GeTaCSn in Pmm2, at 10 GPa
functional: PBE
atomic volume: 18.3 Å^3/atom

PbZn2PSb in P4mm, tetragonal, under an applied pressure of 4 GPa
functional: r2SCAN
atomic volume: 23.5 Å^3/atom

In2GaTe2Se in Immm, orthorhombic
functional: r2SCAN
atomic volume: 27.1 Å^3/atom

ZrTiTaN3 in P-3m1, trigonal, ordered P-3m1 structure with 0% unlike-atom pairs
functional: PBEsol
average DOS within approximately ±0.4 eV of the Fermi level: 0.395 states/eV per atom
relative energy E_rel (reference: P3m1 ordering): 16.99 meV atom⁻¹

ZrTi2N3 in P-3m1, trigonal, (0001) biaxial strain, ε = -1.5%
functional: PBEsol
a-axis lattice constant: 3.017 Å
c-axis lattice parameter: 7.581 Å
calculated density: 6.363 g/cm^3
⟨d_NN⟩: 2.129 Å
shortest Zr–X distance (X in the first shell): 2.237 Å
maximum distance from Zr to its first-shell neighbors: 2.237 Å

Ga2AsCl in Pmn21
functional: PET-OMat-S (machine-learned potential)
remark: doubtful: it includes the strain energy of another functional's geometry
ΔH_f: -0.45 eV/atom

Ir2Cu3Al3 in P-6m2, hexagonal
functional: r2SCAN
remark: doubtful: it includes the strain energy of another functional's geometry
ΔH_f: -0.37 eV/atom

SrFe2Al9 in P6/mmm, hexagonal
functional: PBE
atomic volume: 17.8 Å^3/atom

HgCd3S3Se in P3m1
functional: SevenNet-0 (machine-learned potential)
atomic volume: 27.3 Å^3/atom

wurtzite InSb in P63mc
functional: SevenNet-l3i5 (machine-learned potential)
Voigt–Reuss–Hill shear modulus: 11.30 GPa
Hill-averaged Young's modulus: 30.72 GPa
elastic modulus C11: 53.51 GPa
elastic modulus C12: 31.61 GPa
elastic modulus C13: 25.79 GPa
elastic modulus C33: 55.22 GPa
experiment: InSb (F-43m): shear modulus = 22.1 GPa (isotropic average of measured elastic constants); InSb (zincblende, F-43m): Young's modulus = 61.9 GPa (isotropic polycrystal average)

strontium cerate (SrCeO3) in P3m1, trigonal
functional: PBEsol+U
Debye temperature derived from elastic moduli: 334.5 K

Ca2SbPSe6 in Fm-3m, cubic
functional: r2SCAN
average DOS within approximately ±0.2 eV of the Fermi level: 0.622 states/eV per atom

hexagonal close-packed palladium
functional: PBEsol+SOC
average DOS within approximately ±0.2 eV of the Fermi level: 2.350 states/eV per atom
average band velocity magnitude at E_F: 2.278 10⁵ m/s

Fe5B2Ge in I4/mcm, tetragonal
functional: PBE
magnetic moment: 1.15 μB/atom

NaLiC2 in Imm2, orthorhombic, (010) biaxial strain, ε = +3%
functional: r2SCAN+D3(BJ)
hole eff. mass (directional harmonic avg.): 2.071 m_0
E(ε) − E(0): 4.856 meV atom⁻¹
⟨σ_∥⟩ (tension positive): 1.686 GPa

Ta3SnTe6 in P63/mcm, hexagonal
functional: MACE-MPA-0 (machine-learned potential)
remark: without LO-TO splitting
highest-frequency Γ mode without LO–TO splitting: 195 cm⁻¹